According to PBEsol, a (001) film of Ir2Ni (about 12 Å thick ({110} on the underlying cubic axes)) has a lattice constant a of 2.690 Å, a lattice constant b of 3.679 Å, an average nearest-neighbor distance of 2.532 Å and a thickness t measured between outermost atomic centres of 10.20 Å.
According to PBEsol, a neutral Fe vacancy (13-fold site) in Fe6BGe2 (P-62m) (27-atom cell) has a density of electronic states g(E) within roughly 0.4 eV on either side of the Fermi level of 0.694 states/eV per atom, a spin polarization near the Fermi level of -37.93 %, a net μ_spin per cell of 34.23 μ_B and a maximum local spin moment of 2.271 μ_B.
According to r2SCAN, neutral magnesium on the scandium site (site 1 of 2) in rhombohedral MgSc2GeO6 (R3, no. 146) (40-atom cell, chemical potentials of the pure elements) has an energy of formation of 5.06 eV.
According to LDA, a (11-20)-oriented trigonal MgCdZnSe3 surface (P3m1, no. 156) (film 4.2 angstroms in thickness) (remark: doubtful: it includes the strain energy of another functional's geometry) has a γ_surf of 0.40 J/m².
At the r2SCAN+SOC level, a (100)-oriented tetragonal Hf2RuSi2 surface (P4/mbm, no. 127) (film 18.8 angstroms in thickness) shows an electron work function of 4.16 eV.
According to PBEsol, trigonal La3ZnIn2 (P-3m1, no. 164) has an incompressibility of 52 GPa.
At the PBEsol level, Ti substituting for Sn in Ag2InSnTe4 (I-42m) (1 in 4) shows a ΔE_sub of -0.66 eV.
At the vdW-DF3-opt1 level, a (10-10)-oriented hexagonal Ca2Au3Zn6 surface (P-62m, no. 189) (film 19.8 angstroms in thickness) (remark: doubtful: it includes the strain energy of another functional's geometry) shows a γ_surf of 1.08 J/m².
According to LDA, a (0001)-oriented trigonal Pt7Pd2 surface (P-31m, no. 162) (film 13.5 angstroms in thickness) (remark: doubtful: it includes the strain energy of another functional's geometry) has a γ_surf of 1.98 J/m².
At the HSE06+D3(BJ) level, a neutral iodine monovacancy (site 2 of 2) in monoclinic SnI2O6F2 (P21, no. 4) (44-atom supercell) (remark: doubtful) shows a calculated largest spacing between adjacent energy levels near the Fermi level of 3.211 eV. Experimentally, undoped SnI2O6F2 (P21) has a band gap of 4.08 eV.
At the PBEsol level, carbon substituting for phosphorus (site 4 of 5) in trigonal In5GaP5As (P3m1, no. 156) (1/20 substitution) (remark: doubtful) shows a net μ_spin per cell of 0.438 μ_B and a maximum local spin moment of 0.042 μ_B.
At the r2SCAN+SOC level, tetragonal Cu3AuLi16 (I4/m, no. 87) shows a calculated VBM–CBM gap of 0.00 eV.
At the PBEsol level, beta-MgMoO4 (C2/m) shows an onset of the high-absorption region (α ≥ 10/μm) of 4.040 eV, a reflectivity at 589 nm of 14.05 %, a n at 589 nm of 2.199, an imaginary part of the refractive index at 589 nm of 0.000, a n at 193 nm of 2.196 and an imaginary part of the refractive index at 193 nm of 0.906. Measurements on it find a refractive index of 1.82 (powder, at 589 nm, least principal value, grain immersion in white light).
At the PBEsol level, FeSi-type PtAl shows a lattice constant a of 4.868 Å. Measurements on it find a = 4.864 Å (cubic chiral B20 (FeSi type), 300 K, powder XRD).
According to r2SCAN+rVV10, a (100)-oriented tetragonal RbLiCl2 surface (P4/nmm, no. 129) (film 7.1 angstroms in thickness) has an E_vac − E_VBM of 6.57 eV.
At the HSE12s level, a (11-20)-oriented trigonal Li2SrSe2 surface (P-3m1, no. 164) (film 10.7 angstroms in thickness) shows an E_vac − E_VBM of 5.41 eV.